Computed values

We ran WC on trigonal FeAu$_{3}$C$_{6}$N$_{6}$ in P$\bar{3}$1m, #162 and found that its density of states within about 0.4 eV of the Fermi level is 0.446 states/eV per atom, its spin polarisation near the Fermi level is -20.78 % and its largest spin moment on one atom is 0.278 μB.
When hexagonal Mo$_{3}$Ir$_{2}$Ni in P$\bar{6}$m2, #187 is calculated with WC, the density of states within about 0.2 eV of the Fermi level is 0.899 states/eV per atom.
When tetragonal MnRh$_{2}$Ge$_{4}$ in P4/mmm, #123 is calculated with DFT-PBEsol, the bulk modulus is 171 GPa.
When Ti4CN3 in Cmmm (+0.8% uniaxial strain along [010]) is calculated with DFT-r2SCAN, the lattice constant a is 6.019 Å, the lattice constant b is 8.599 Å, the lattice constant c is 3.006 Å, the density is 5.239 g/cm³, the mean distance to the nearest neighbour is 2.123 Å and the shortest distance from Ti to its first shell of neighbours is 2.119 Å.
When monoclinic silver chromium thiophosphate (AgCrP$_{2}$S$_{6}$) in P2/c, #13 (+1.2% strain applied along the [001] axis) is calculated with HSE12s (remark: not the ground state), the largest spin moment on one atom is 3.131 μB.
When tetragonal TaRhPdZn in I$\bar{4}$m2, #119 is calculated with OFR2 (remark: doubtful: it includes the strain energy of another functional's geometry), the formation energy is -0.48 eV per atom.
We ran DFT-r2SCAN on orthorhombic Sc$_{5}$Bi$_{4}$Te in Immm, #71 and found that its formation energy is -0.96 eV per atom.
When Ruddlesden-Popper Ba$_{2}$ZrO$_{4}$ is calculated with rigid-ion Morse (force field), the volume is 17.0 Å³ per atom. Experiment gives Ba2ZrO4 (I4/mmm) a volume of 17.16 Å³/atom (diffraction).
When monoclinic Ti$_{3}$S$_{3}$SeTe$_{2}$ in Cm, #8 is calculated with r2SCAN+D3(BJ), the density is 4.625 g/cm³, the mean distance to the nearest neighbour is 2.514 Å, the lattice constant a is 6.013 Å, the lattice constant b is 10.40 Å, the lattice constant c is 6.789 Å and the β of the conventional cell is 104.0 °.
When orthorhombic LaRu$_{2}$Si in Cmcm, #63 (pressurized to 8 GPa) is calculated with optPBE-vdW, the density of states within about 0.2 eV of the Fermi level is 0.652 states/eV per atom.
We ran mTASK on Sc2In2P3F3 in C2 and found that its onset of strong absorption (10 per μm) is 2.523 eV, its reflectance at 589 nm is 23.96 %, its refractive index at 589 nm is 2.907, its extinction coefficient at 589 nm is 0.166, its refractive index at 193 nm is 1.340 and its extinction coefficient at 193 nm is 1.518.
We ran DFT-PBEsol on tetragonal LaRuCoSi$_{2}$ in I$\bar{4}$m2, #119 and found that its density of states within about 0.2 eV of the Fermi level is 0.535 states/eV per atom.